Task: estimate the GGA-PBE result for wurtzite InSb [P63mc] (+2% biaxial strain in the (10-10) plane).
Answer: volume 37.5 Å³/atom
As measured, unstrained InSb (F-43m) has a volume of 33.85 Å³/atom (diffraction).

Task: estimate the GGA-PBE result for tetragonal KNiO2 [I-42d].
Answer: volume 15.4 Å³/atom

Q: What does GGA-PBEsol give for orthorhombic HfSnO4 [Pnc2]?
A: The volume is 12.0 Å³/atom.

Task: estimate the r²SCAN result for GeSi3C3Sn [Pm] (+1.5% uniaxial strain along [001]).
Answer: volume 14.1 Å³/atom

Q: What does PET-OMat-S (machine-learned potential) give for K4MoPtF12 [R-3m]?
A: The volume is 17.5 Å³/atom.

Q: What does PET-OMat-S (machine-learned potential) give for rhombohedral BaZnF4 [R-3m] (under an applied pressure of 5 GPa)?
A: The volume is 14.7 Å³/atom.
Measurements on BaZnF4 (Cmc21) at ambient pressure find a volume of 14.87 Å³/atom (200 K, diffraction).

Task: estimate the DFT-LDA result for trigonal B2NP [P3m1].
Answer: volume 8.6 Å³/atom

Q: What does GGA-PBE give for monoclinic PtNiCu2 [C2/m] (under an applied pressure of 3 GPa)?
A: The volume is 12.5 Å³/atom.

Task: estimate the PBE+D3(BJ) result for S3Cl2 [P21/c].
Answer: volume 23.6 Å³/atom

Q: What does vdW-DF-cx give for AgCuAu2Sn2 [Immm] (remark: doubtful: it relaxed to a cell whose proportions differ from the given one's by over 8%)?
A: The volume is 19.1 Å³/atom.

Task: estimate the GGA-PBE result for orthorhombic TiZr2TaSi4 [Pmm2].
Answer: volume 16.7 Å³/atom

Task: estimate the rev-vdW-DF2 result for trigonal Mn2Sb2Te5 [P-3m1] (nonmagnetic calculation).
Answer: volume 25.4 Å³/atom

Task: estimate the GGA-PBE result for trigonal AuInSe2 [P3m1].
Answer: volume 29.5 Å³/atom

Q: What does GGA-PBE give for orthorhombic SrPbSn2O6 [Pmm2]?
A: The volume is 14.0 Å³/atom.

Q: What does GGA-PBEsol give for trigonal Cu2MgHfO4 [P-3m1]?
A: The volume is 12.7 Å³/atom.

Q: What does PBE+D3(BJ) give for trigonal ordered W0.5Mo0.5Se1.75Te0.25 [P3m1]?
A: The volume is 20.3 Å³/atom.

Task: estimate the PET-OMat-S (machine-learned potential) result for BaSeO4 [F-43m].
Answer: volume 19.2 Å³/atom
As measured, BaSeO4 (Pnma) has a volume of 15.65 Å³/atom (diffraction).

Task: estimate the PET-OMAD-S (machine-learned potential) result for orthorhombic TiTaMo2 [Pmmm].
Answer: volume 15.8 Å³/atom

Q: What does PBE+D3(BJ) give for tetragonal Rb5PBr2 [P4/mmm]?
A: The volume is 49.7 Å³/atom.

Q: What does r²SCAN give for silver subfluoride (Ag2F) [P-3m1]?
A: The volume is 14.8 Å³/atom.
As measured, it has a volume of 14.56 Å³/atom (diffraction).

Q: What does GGA-PBEsol give for hexagonal SiC [P-6m2]?
A: The volume is 9.0 Å³/atom.
When SiC (24-layer polytype, R3m) is measured, the volume is 10.37 Å³/atom (diffraction).

Q: What does GGA-PBEsol give for tetragonal HfTiVN3 [I4mm] (biaxially strained by +0.5% in the (001) plane)?
A: The volume is 10.0 Å³/atom.

Q: What does Stillinger-Weber (force field) give for trigonal ordered ZnS0.875Se0.125 [P3m1]?
A: The volume is 20.2 Å³/atom.

Q: What does PET-MAD-S 1.6 (machine-learned potential) give for Zr2Ti3N5 [I4/mmm]?
A: The volume is 10.7 Å³/atom.